Simulation summary

DFT (PBE) predicts that cubic PdFe in Pm$\bar{3}$m (on the lattice of CoFe) has a density of states within about 0.2 eV of the Fermi level of 1.282 states/eV per atom, a mean Fermi velocity of 3.129 10⁵ m/s, a spin polarisation near the Fermi level of -83.84 % and a largest spin moment on one atom of 2.839 μB. When unstrained PdFe (P4/mmm) is measured, the ordered moment is 3.01 μB (for Fe, extrapolated from room temperature to 0 K, by neutron diffraction).

DFT (LDA) gives B2 NiMn in Pm-3m (-4.5% uniaxial strain along [111], other dimensions held) a density of states within about 0.2 eV of the Fermi level of 0.775 states/eV per atom, a mean Fermi velocity of 3.519 10⁵ m/s, a spin polarisation near the Fermi level of -55.62 %, a largest spin moment on one atom of 3.491 μB and a uniaxial stress, positive in tension of -19.77 GPa.

DFT (r2SCAN) gives Ni3Sb in P63/mmc (+1.5% biaxial strain in the (0001) plane) a density of states within about 0.2 eV of the Fermi level of 0.797 states/eV per atom, an energy relative to the unstrained cell of 4.635 meV/atom and a mean in-plane stress, positive in tension of 3.765 GPa.

DFT (PBE) predicts that K2NbCl3Br3 in R3m has a density of states within about 0.2 eV of the Fermi level of 0.920 states/eV per atom.